Relaxed structures from a DFT study of SiGe (F-43m) with Cd on 1.56% of the Si sites (3.7×10²⁰ cm⁻³); ordered alloy, periodic array of neutral dopants, at the undoped r2SCAN lattice

They can include metastable forms, forms that only their symmetry keeps from distorting, and reference structures, such as a clean host or a free molecule. Many lattices were held, and may come from another functional.

A doped cell (1 Cd, 64 Ge and 63 Si atoms), relaxed in r2SCAN on the undoped crystal's lattice:
128
Lattice="0 11.0936 11.0936 11.0936 0 11.0936 11.0936 11.0936 0" pbc="T T T"
Ge -0.001 0.001 0.001
Ge 5.548 5.546 0
Si 1.383 1.389 1.389
Si 4.16 4.16 1.386
Si 6.933 6.934 1.386
Si 9.704 9.711 1.389
Ge 5.547 2.773 2.773
Ge 2.774 5.546 2.774
Ge 8.32 5.547 2.773
Ge 5.548 8.32 2.774
Si 4.16 1.386 4.16
Si 1.385 4.16 4.16
Si 6.933 4.16 4.16
Si 4.16 6.934 4.16
Si 9.707 6.934 4.16
Si 6.933 9.709 4.16
Si 12.48 9.707 4.152
Si 9.722 12.465 4.172
Ge 5.548 0 5.546
Ge 2.774 2.774 5.546
Ge 8.32 2.773 5.547
Ge 5.547 5.547 5.547
Ge 11.093 5.546 5.546
Ge 2.775 8.319 5.55
Ge 8.319 8.32 5.546
Ge 13.852 8.335 5.546
Ge 11.109 11.079 5.546
Ge 8.4 13.787 5.627
Si 6.933 1.386 6.934
Si 4.16 4.16 6.934
Si 9.707 4.16 6.934
Si 1.383 6.931 6.931
Si 6.934 6.934 6.934
Si 12.481 6.932 6.932
Si 4.163 9.711 6.931
Si 9.706 9.708 6.932
Si 15.255 9.706 6.932
Si 6.946 12.465 6.949
Si 12.479 12.481 6.932
Si 9.722 15.241 6.949
Ge 5.548 2.774 8.32
Ge 2.775 5.55 8.319
Ge 8.319 5.546 8.32
Ge 13.852 5.546 8.335
Ge -0.001 8.319 8.319
Ge 5.544 8.319 8.319
Ge 11.093 8.319 8.319
Ge 16.642 8.335 8.335
Ge 2.774 11.094 8.319
Ge 8.319 11.079 8.335
Ge 13.868 11.094 8.319
Ge 11.109 13.868 8.335
Si 9.704 1.389 9.711
Si 6.933 4.16 9.709
Si 12.48 4.152 9.707
Si 4.163 6.931 9.711
Si 9.706 6.932 9.708
Si 15.255 6.932 9.706
Si 1.387 9.707 9.707
Si 6.926 9.707 9.707
Si 12.48 9.707 9.707
Si 18.035 9.707 9.707
Si 4.163 12.483 9.703
Si 9.706 12.481 9.706
Si 15.255 12.481 9.708
Si 6.933 15.254 9.705
Si 12.48 15.262 9.707
Si 9.704 18.024 9.703
Ge 11.109 5.546 11.079
Ge 2.774 8.319 11.094
Ge 8.319 8.335 11.079
Ge 13.868 8.319 11.094
Ge 5.544 11.095 11.095
Ge 11.093 11.094 11.094
Ge 16.642 11.079 11.079
Ge 2.775 13.864 11.095
Ge 8.319 13.868 11.094
Ge 13.852 13.868 11.079
Ge 19.41 13.87 11.1
Ge 11.092 16.643 11.095
Ge 16.644 16.637 11.1
Ge 8.323 19.413 11.095
Si 9.722 4.172 12.465
Si 6.946 6.949 12.465
Si 12.479 6.932 12.481
Si 4.163 9.703 12.483
Si 9.706 9.706 12.481
Si 15.255 9.708 12.481
Si 6.934 12.48 12.48
Si 12.481 12.481 12.481
Si 18.015 12.465 12.465
Si 15.238 15.241 12.465
Si 9.707 15.254 12.48
Si 12.484 18.024 12.483
Ge 8.4 5.627 13.787
Ge 16.56 13.787 13.787
Ge 11.109 8.335 13.868
Ge 2.775 11.095 13.864
Ge 8.319 11.094 13.868
Ge 13.852 11.079 13.868
Ge 19.41 11.1 13.87
Ge 11.093 13.868 13.868
Ge 22.181 13.87 13.87
Ge 13.873 16.637 13.87
Ge 11.092 19.413 13.864
Ge 16.644 19.407 13.87
Si 9.722 6.949 15.241
Si 15.238 12.465 15.241
Si 6.933 9.705 15.254
Si 12.48 9.707 15.262
Si 9.707 12.48 15.254
Si 12.482 15.254 15.254
Cd 18.027 15.254 15.254
Si 15.238 18.042 15.266
Ge 11.092 11.095 16.643
Ge 16.644 11.1 16.637
Ge 13.873 13.87 16.637
Ge 22.181 16.637 16.637
Ge 19.41 19.407 16.637
Ge 16.56 16.72 16.72
Si 9.704 9.703 18.024
Si 12.484 12.483 18.024
Si 15.238 15.266 18.042
Si 18.015 18.042 18.042
Ge 8.323 11.095 19.413
Ge 11.092 13.864 19.413
Ge 16.644 13.87 19.407
Ge 19.41 16.637 19.407
